DFT-LDA predicts that neutral Cr_{Co} in tetragonal CoCr₂ (space group I4/mmm) (27-atom cell) has a density of states within about 0.4 eV of the Fermi level of 1.072 states/eV per atom.

GGA-PBEsol predicts that tetragonal NiRh₄(101) (space group I4/mmm) (7.9 Å film) has a work function of 4.7 eV.

HSE predicts that tetragonal Zn₃BeTe₄(100) (space group I-42m) (14.9 Å film) has a mean distance to the nearest neighbour of 2.496 Å, a distance between the film's outermost nuclei of 15.57 Å and a shortest distance between two atoms of 2.374 Å.

r²SCAN predicts that As_{Te} in hexagonal AuKTe (space group P6₃/mmc) (1 in 8) (remark: doubtful) has a net spin moment of the cell of 0.218 μB and a largest spin moment on one atom of 0.024 μB.

PET-MAD-S 1.6+D3(BJ) (machine-learned potential) gives orthorhombic NbAgCs₂S₄ (space group Fddd) a volume of 32 Å³ per atom. When NbAgCs2S4 (Fddd) is measured, the volume is 32.21 Å³/atom (diffraction).

HSE gives orthorhombic Ti₃WO₈(001) (space group Immm) (10.0 Å film) a density of states within about 0.2 eV of the Fermi level of 0.079 states/eV per atom, a spin polarisation near the Fermi level of 97.00 % and a largest spin moment on one atom of 1.077 μB.

rVV10 predicts that orthorhombic WTaS₄ (space group Pmmn) has a lowest optical phonon at the zone centre (negative if imaginary) of 20.36 cm⁻¹.

GGA-PBEsol gives Sc_{Y} in tetragonal Pd₉Y₂La (space group P4/mmm) (1 in 4) a substitution energy of 0.1 eV.

PET-OMat-S (machine-learned potential) gives tetragonal NiIr₃(110) (space group P4/mmm) (3.8 Å film) a surface energy of 2.7 J/m².

HSEsol gives the (100) surface of Sr2NbO4 (space group I4/mmm) (6.0 Å film) a computed band gap of 0.0 eV.

HSE predicts that monoclinic Mo₃W₆Nb₂(110) (space group C2/m) (4.4 Å film) has a density of states within about 0.2 eV of the Fermi level of 0.680 states/eV per atom.

TM predicts that a thin (010)-oriented layer of YLuO₄ (about 7 Å thick (on the ordered crystal's own axes)) has an ionization energy of 4.2 eV.

PET-OMat-S (machine-learned potential) predicts that cubic PtNi₃Ta₄Si₄ (space group P-43m) has a bulk modulus of 181 GPa.

SCAN gives monoclinic Al₅Ru₇Nb₂ (space group P2/m) (remark: doubtful: the average over energy may be far from the value at the Fermi level itself, and can even change the other way) a density of states within about 0.4 eV of the Fermi level of 0.476 states/eV per atom.

r²SCAN predicts that orthorhombic Zn₃Zr₂(001) (space group Cmcm) (8.4 Å film) has a surface energy of 1.8 J/m².

GGA-PBEsol predicts that orthorhombic Ta₂TlRb₃S₂Br₁₀ (space group Pmm2) has a volume of 31 Å³ per atom.

GGA-PBEsol gives trigonal In₂SrGe₂O₈ (space group P-3) a shear modulus (Hill average) of 17.86 GPa, a Young's modulus (Hill average) of 49.83 GPa, an elastic constant C11 of 113.0 GPa, an elastic constant C12 of 66.74 GPa, an elastic constant C13 of 60.74 GPa and an elastic constant C33 of 107.6 GPa.

GGA-PBEsol predicts that the (10-10) surface of Bi2SbTe (space group R-3m) (8.0 Å film) has a surface energy of 0.4 J/m².

HSE gives rhombohedral WTa₃(0001) (space group R-3m) (3.8 Å film) (remark: doubtful: it includes the strain energy of another functional's geometry) a surface energy of 3.1 J/m².

r²SCAN gives orthorhombic ordered Ta₀.₇₅Nb₀.₂₅P(100) (space group Imm2) (4.9 Å film) a surface energy of 2.5 J/m².

DFT-LDA predicts that a two-dimensional structure of orthorhombic NbGeTe₄ (space group Cmc2₁) (1 layer) (remark: doubtful: it includes the strain energy of another functional's geometry) has a formation energy of -0.2 eV per atom.

r²SCAN predicts that neutral V_{Zn} (site 3 of 5) in triclinic Zn₅Hg₂S₆Se (space group P1) (28-atom cell) has a computed widest gap near the Fermi level of 1.442 eV and a computed gap between filled and empty levels of 0.000 eV.

DFT-LDA predicts that tetragonal Co₄Ca₃Si₄ (space group I-42m) has a density of states within about 0.4 eV of the Fermi level of 0.542 states/eV per atom.

GGA-PBEsol gives P_{S} in monoclinic In₂NbTa₂S₆ (space group C2) (1 in 18) a lattice constant a of 9.964 Å, a lattice constant b of 5.754 Å, a lattice constant c of 8.538 Å, a mean distance from the doped site to its 3 nearest neighbours of 2.492 Å and a change in volume per atom of 0.420 %.